Calculations on Al4Sb3P (space group P-43m) with PET-OMAD-S (machine-learned potential) yield a bulk modulus of 57 GPa.

With PBE, we obtain for C2Ca (space group I4/mmm, no. 139) an elastic stiffness c11 of 98.12 GPa, an elastic stiffness c12 of 27.08 GPa, an elastic stiffness c13 of 22.17 GPa, an elastic stiffness c33 of 247.6 GPa and an elastic stiffness c44 of -0.83 GPa.

Calculations on half-Heusler NiSbSc with PET-OMat-S+D3(BJ) (machine-learned potential) yield a directionally averaged lattice thermal conductivity κL at room temperature of 15.80 W/mK and a directionally averaged lattice thermal conductivity at room temperature without isotope scattering of 16.35 W/mK. When it is measured, the thermal conductivity is 8.1 W/(m K) (295 K, measured total).

Calculations on Li2MgTl (space group Fm-3m, no. 225) with PBEsol yield a density of states within about 0.2 eV of the Fermi energy of 0.307 states/eV per atom, a mean Fermi velocity ⟨vF⟩ of 10.04 10⁵ m/s, a G_VRH of 19.91 GPa, an E_Hill of 49.04 GPa, an elastic stiffness c11 of 39.59 GPa and an elastic stiffness c12 of 25.90 GPa.